vdW-DF-cx gives CsNbO₃ (cesium niobate) [R3m, #160] a cell volume per atom of 15.0 Å³ per atom. Experiment gives CsNbO3 (P21/c) a volume of 18.67 Å³/atom (diffraction).
r²SCAN predicts that In₅GeS₄ [I4/m, #87] has a density of 5.741 g/cm³, an average nearest-neighbour interatomic distance of 2.724 Å, an a-axis length of 8.944 Å, a lattice parameter c of 5.605 Å and a ⟨d⟩ from the In site to its 6 NNs of 2.822 Å.
EAM (force field) gives FePd5 [R32] a lowest zone-centre optic mode frequency (negative when imaginary) of 86.19 1/cm.
PET-OMat-S (machine-learned potential) predicts that LaFeNb₂O₇Br [P4/mmm, #123] (remark: without LO-TO splitting) has a highest phonon wavenumber at q = 0 (without LO–TO splitting) of 983 1/cm.
HSE06+D3 predicts that zirconium tin platinum selenide (ZrSn₂PtSe₈) [P2/m, #10] (at 2 GPa) has a calculated E_g^dir of 0.925 eV.
r²SCAN gives Ca₂TiGeO₆ [I4/m, #87] a median optical transition energy E_med of 8.068 eV.
HSE predicts that Fe9Al8In4 [P1] (+0.75% biaxial strain in the (100) plane) has a calculated E_g of 0.00 eV.
SevenNet-0+D3(BJ) (machine-learned potential) predicts that KSbI₄ [C2/m, #12] has a polycrystalline shear modulus in the Voigt-Reuss-Hill approximation of 5.51 GPa, a modulus of elasticity (Hill average) of 14.41 GPa and a Poisson's ratio (Voigt–Reuss–Hill average) of 0.308.
r²SCAN gives MgZnBiSbN₄ [Pc, #7] (+2% biaxial strain in the (001) plane, other dimensions held) an average nearest-neighbour interatomic distance of 2.078 Å, a shortest Sb–neighbor distance in the first coordination shell of 2.005 Å and a maximum first-shell bond length around antimony of 2.042 Å.
HSE predicts that Cu₂HgSiS₂TeSe [P1, #1] (-4.5% biaxial strain in the (001) plane) has a calculated E_g of 1.43 eV.
rVV10 gives C₁₈H₈N₄Se₂ [C2/m, #12] (at 1 GPa) an electronic DOS in a window of about ±0.4 eV centered on the Fermi energy of 0.186 states/eV per atom.
PBEsol+D3(BJ) gives calcium gold arsenide (CaAuAs) [P6̄2m, #189] a cell volume per atom of 19.5 Å³ per atom.